Simulation summary

Compound, Space group, Theory, Remark, top zone-centre optical mode [cm^-1], measured
NbHfO4, I-4m2, DFT (PBEsol), without LO-TO splitting, 624, -
TaPb2ScO6, Pmm2, MACE-MPA-0+D3(BJ) (machine-learned potential), without LO-TO splitting, 725, "TaPb2ScO6 (Fm-3m): highest zone-centre phonon = 823 cm⁻¹ (single crystal, Raman scattering)"